Simulation summary

When PtNiAs2 (#164) is calculated with r²SCAN-L, the D(E) averaged from about 0.2 eV below to about 0.2 eV above E_F is 0.568 states/eV per atom and the ⟨v_F⟩ is 5.587 10⁵ m/s. When In5N4P (R3m) (-2.25% uniaxial strain along [0001], other dimensions held) is calculated with r²SCAN-L, the D(E) averaged from about 0.2 eV below to about 0.2 eV above E_F is 0.069 states/eV per atom. We ran LDA on Mo2TiB4 (#71) and found that its D(E) averaged from about 0.2 eV below to about 0.2 eV above E_F is 0.358 states/eV per atom. We ran MGGAC on Ga3NPSb (#156) (+1.5% shear strain between [0001] and [11-20]) and found that its D(E) averaged from about 0.2 eV below to about 0.2 eV above E_F is 0.130 states/eV per atom. We ran PBEsol on NiHfP (#187) (-2.4% biaxial strain in the (0001) plane) and found that its D(E) averaged from about 0.2 eV below to about 0.2 eV above E_F is 0.519 states/eV per atom, its ⟨v_F⟩ is 4.592 10⁵ m/s, its ΔE vs. the undeformed cell is 21.64 meV/atom and its average in-plane stress (tensile positive) is -10.83 GPa. We ran HISS on Al3Li2Sr (#191) and found that its D(E) averaged from about 0.2 eV below to about 0.2 eV above E_F is 0.319 states/eV per atom. When TaWS2Se2 (#187) is calculated with MS-PBEl, the D(E) averaged from about 0.2 eV below to about 0.2 eV above E_F is 0.417 states/eV per atom. When GaCdZr4 (#97) (-1% uniaxial strain along [110]) is calculated with PBEsol, the D(E) averaged from about 0.2 eV below to about 0.2 eV above E_F is 1.058 states/eV per atom, the ΔE vs. the undeformed cell is 0.827 meV/atom and the uniaxial stress σ (positive in tension) is -0.866 GPa. When IrNiCuAl3 (P4mm) is calculated with HSE06, the D(E) averaged from about 0.2 eV below to about 0.2 eV above E_F is 0.138 states/eV per atom, the VRH shear modulus G is 101.3 GPa, the modulus of elasticity (Hill average) is 254.9 GPa, the second-order elastic constant C11 is 290.1 GPa, the second-order elastic constant C12 is 127.7 GPa and the second-order elastic constant C13 is 127.1 GPa. We ran HSE06 on W3Hf2Ta (#123) (on the lattice of TaNb2W3) and found that its D(E) averaged from about 0.2 eV below to about 0.2 eV above E_F is 1.022 states/eV per atom. When PtRu2 (#189) is calculated with r2SCAN, the D(E) averaged from about 0.2 eV below to about 0.2 eV above E_F is 1.173 states/eV per atom, the orientationally averaged unscreened plasma frequency is 5.657 eV, the c-axis Drude plasma frequency is 5.939 eV, the direction-averaged resistivity scaling figure of merit (ρ_0λ) is 6.126 10⁻¹⁶ Ω m², the ab-plane ρ × λ is 7.135 10⁻¹⁶ Ω m² and the c-axis resistivity–mean free path product is 4.776 10⁻¹⁶ Ω m². We ran HSE06 on Heusler FeCo2Si (+2.25% biaxial strain in the (001) plane, other dimensions held) and found that its D(E) averaged from about 0.2 eV below to about 0.2 eV above E_F is 0.118 states/eV per atom, its electron spin polarization in an energy window around E_F is 100 %, its highest spin moment of any atom is 3.329 μB, its ΔE vs. the undeformed cell is 16.44 meV/atom and its average in-plane stress (tensile positive) is 9.910 GPa. In the lab, unstrained FeCo2Si (L2_1 full Heusler, Fm-3m) shows an ordered moment of 2.6 μB (for Fe, 300 K, XMCD at L2). When MnCr3Hf2 (#166) (+1.2% uniaxial strain along [11-20]) is calculated with AM05, the D(E) averaged from about 0.2 eV below to about 0.2 eV above E_F is 0.704 states/eV per atom, the ΔE vs. the undeformed cell is 1.244 meV/atom and the uniaxial stress σ (positive in tension) is 2.441 GPa. When AlAuNb (#194) is calculated with r2SCAN, the D(E) averaged from about 0.2 eV below to about 0.2 eV above E_F is 0.612 states/eV per atom. When SnTi3 (#221) (+0.8% biaxial strain in the (001) plane) is calculated with r²SCAN+SOC, the D(E) averaged from about 0.2 eV below to about 0.2 eV above E_F is 1.265 states/eV per atom, the ⟨v_F⟩ is 2.094 10⁵ m/s, the ΔE vs. the undeformed cell is 0.564 meV/atom and the average in-plane stress (tensile positive) is 0.581 GPa. We ran r2SCAN on Al2Co5La (#139) and found that its D(E) averaged from about 0.2 eV below to about 0.2 eV above E_F is 0.779 states/eV per atom, its electron spin polarization in an energy window around E_F is -47.52 % and its highest spin moment of any atom is 1.749 μB. We ran rMS-RPBEl on NiAs-type SnCu (P63/mmc) (+3% shear strain between [0001] and [11-20]) and found that its D(E) averaged from about 0.2 eV below to about 0.2 eV above E_F is 0.329 states/eV per atom, its ⟨v_F⟩ is 11.56 10⁵ m/s, its ΔE vs. the undeformed cell is 2.658 meV/atom and its σ_shear is 1.568 GPa. We ran rMS-RPBEl on CoMnTe (#216) (+1.5% uniaxial strain along [111]) and found that its D(E) averaged from about 0.2 eV below to about 0.2 eV above E_F is 0.429 states/eV per atom, its ⟨v_F⟩ is 4.566 10⁵ m/s, its electron spin polarization in an energy window around E_F is 99.05 %, its highest spin moment of any atom is 3.743 μB, its ΔE vs. the undeformed cell is 1.310 meV/atom and its uniaxial stress σ (positive in tension) is 1.890 GPa. When SnCu2Te3 (#44) (+0.8% biaxial strain in the (001) plane) is calculated with r²SCAN-L, the D(E) averaged from about 0.2 eV below to about 0.2 eV above E_F is 0.114 states/eV per atom. We ran LDA on Ge3Si2C (#156) (+0.5% biaxial strain in the (10-10) plane) and found that its D(E) averaged from about 0.2 eV below to about 0.2 eV above E_F is 0.099 states/eV per atom, its ΔE vs. the undeformed cell is 0.505 meV/atom and its average in-plane stress (tensile positive) is 1.036 GPa. When Al2IrCu3Ta2 (#99) (on the lattice of Ta2Ru3IrAl2) is calculated with HSE06, the D(E) averaged from about 0.2 eV below to about 0.2 eV above E_F is 0.475 states/eV per atom. When AgCoTe4 (#10) (at 1.5 GPa) is calculated with PBEsol, the D(E) averaged from about 0.2 eV below to about 0.2 eV above E_F is 0.542 states/eV per atom. We ran PBEsol on ordered Mg0.5Zn0.5Pd (#123) and found that its D(E) averaged from about 0.2 eV below to about 0.2 eV above E_F is 0.234 states/eV per atom, its ⟨v_F⟩ is 10.14 10⁵ m/s, its VRH shear modulus G is 48.96 GPa, its modulus of elasticity (Hill average) is 130.4 GPa, its second-order elastic constant C11 is 196.4 GPa and its second-order elastic constant C12 is 79.34 GPa. When Ir2Rh3Al5 (P4/mmm) is calculated with optB86b-vdW, the D(E) averaged from about 0.2 eV below to about 0.2 eV above E_F is 0.265 states/eV per atom.